Task: estimate the N12-SX result for CsPbCl2Br(101) surface (space group #127) (9.4 Å thick film).
Answer: theoretical direct gap Eg,dir 4.097 eV
In the lab, bulk CsPbCl2Br (alloy, Pnma) shows a band gap of 2.88 eV.